According to CHGNet 0.3.0 (machine-learned potential), GaIn₃N₄ (space group Pm, #6) (under +1.2% shear between [010] and [100]) has a lowest optical phonon at the zone centre (negative if imaginary) of 68.65 cm⁻¹.
At the HSE level, cubic lead(II) titanate (space group Pm-3m, #221) shows a theoretical smallest direct gap of 2.762 eV.
According to PET-OMAD-S (machine-learned potential), Ag3Bi2 (space group P-3m1) has a volume of 23.4 Å³/atom.
According to RPBE, a sheet of vanadium(IV) sulfide (VS₂) (in-plane uniaxial ε = -1.5%, ⊥ shortest lattice translation) has a theoretical band gap of 0.00 eV.
According to HSE06@PBE, MgSe₂Zn (space group R3m, #160) (+1.5% isotropic strain within the (0001) plane) has a theoretical band gap of 2.60 eV.
At the GGA-PBEsol level, SSe₂Sn₅Te₂ (space group Imm2, #44) (cell parameters taken from Ge₅SSe₂Te₂) shows a density of states within about 0.2 eV of the Fermi level of 0.149 states/eV per atom.
According to rVV10, CrNbSe₄ (space group P-6m2, #187) (remark: doubtful) has a volume of 21.3 Å³/atom.
According to HSE, HfO₉Pb₃Ti₂ (space group Pmm2, #25) has a theoretical smallest direct gap of 3.562 eV.
At the GGA-PBEsol level, Al₈LuMn₄ (space group I4/mmm, #139) (at p = 2 GPa) shows a change in volume of -1.318 %.
At the TPSS level, O₈Ti₃W (space group P2/m, #10) (remark: doubtful) shows a density of states within about 0.4 eV of the Fermi level of 0.392 states/eV per atom.
At the GGA-PBE level, Cd₄HgTe₆Zn (space group Cm, #8) (at p = 4 GPa) shows a lattice constant a of 19.61 Å, a lattice constant b of 4.491 Å, a lattice constant c of 9.007 Å, a density of 6.375 g/cm³, a mean distance to the nearest neighbour of 2.723 Å and a mean distance from the Te site to its 4 nearest neighbours of 2.756 Å.
In experiments on BiGeSbTe4 (R-3m), the band gap is 0.2 eV (trigonal). According to GGA-PBEsol, BiGeSbTe₄ (space group R-3m, #166) has a theoretical smallest direct gap of 0.473 eV.
When Al2Cu (I4/mcm) is measured, the volume is 14.96 Å³/atom (diffraction). At the LDA level, Al₂Cu (space group P4/mmm, #123) shows a volume of 15.5 Å³/atom.
According to LDA, a sheet of GeSb2Te4 has an ionization energy of 4.99 eV.
At the PET-OMat-S (machine-learned potential) level, O₂SZn₃ (space group Cmc2₁, #36) (+1.5% isotropic strain within the (001) plane) shows a volume of 14.9 Å³/atom.
At the GGA-PBE level, HgLiO₄P (space group Pnma, #62) shows a mean electron effective mass of 0.42 m_e.
According to revPBE+SOC, a sheet of Sb₂Se₂Te (biaxial in-plane strain ε = +0.75%) has a hole mass (harmonic mean over directions) of 0.505 m_e.
At the PBE+D3(BJ) level, SnHfS2Se2 (space group P3m1) (on the lattice of SnPtS2Se2) shows a bulk modulus of 65 GPa.
According to GGA-PBE, AlB₂N₃ (space group Cm, #8) (ε_[001] = +1%, uniaxial) has a lattice constant a of 5.820 Å, a lattice constant b of 2.639 Å, a lattice constant c of 7.126 Å, a density of 2.839 g/cm³, a mean distance to the nearest neighbour of 1.546 Å and a shortest distance from B to its first shell of neighbours of 1.483 Å.
At the GGA-PBEsol level, AsFRb₄ (space group R-3m, #166) shows a lattice constant a of 6.047 Å, a lattice constant c of 19.64 Å, a density of 3.492 g/cm³ and a mean distance to the nearest neighbour of 2.994 Å.
At the PBE+U level, Eu₂Ga₈Ir₃Tm (space group Immm, #71) shows a lattice constant a of 4.285 Å, a lattice constant b of 9.679 Å and a lattice constant c of 12.89 Å.
At the MACE-MPA-0+D3(BJ) (machine-learned potential) level, B₃GaN₂P₂ (space group Imm2, #44) (-0.8% isotropic strain within the (010) plane) (remark: doubtful: it relaxed to a cell whose proportions differ from the given one's by over 8%; without LO-TO splitting) shows a highest zone-center phonon frequency of 1120 cm-1.
At the PET-MAD-S 1.6+D3(BJ) (machine-learned potential) level, CuPt-ordered AsIn₂P (ε_[0001] = -0.5%, uniaxial) shows a volume of 26.6 Å³/atom.
According to GGA-PBE, AgMo₄ (space group Fmmm, #69) has a density of states within about 0.2 eV of the Fermi level of 0.653 states/eV per atom.